DFT (PBEsol) run on Au3Cu [Pmmn, No. 59], -0.8% biaxial strain in the (001) plane finished: atomic volume = 15.6 Å3/atom [experimental value: unstrained Au3Cu (Pm-3m): volume 17.07 Å³/atom (diffraction)]
r2SCAN meta-GGA run on Rh2MnSe6 [C2/m, No. 12] finished: near-Fermi-level density of states (DOS, window half-width ≈ 0.2 eV) = 0.300 states/eV per atom, spin polarization around the Fermi energy = -6.37 %, max. atomic spin moment m_s = 2.958 Bohr magnetons
PBEsol+D3(BJ) run on C4H8N2O2Se [P-1], +1% biaxial strain in the (010) plane, other dimensions held (remark: doubtful: the cell may not be fully relaxed) finished: average electron effective mass = 4.13 m_e
SevenNet-l3i5 (machine-learned potential) run on Fe3Co3Mn2 [Fmmm, No. 69] finished: shear modulus (VRH average) = 85.00 GPa, Hill Young's modulus E_H = 214.5 GPa, polycrystalline Poisson's ratio ν (Hill average) = 0.262, v_L (polycrystal) = 5.521 km s⁻¹, transverse elastic wave velocity in the polycrystal = 3.138 km s⁻¹, elastic Debye temperature θ_D = 468.1 K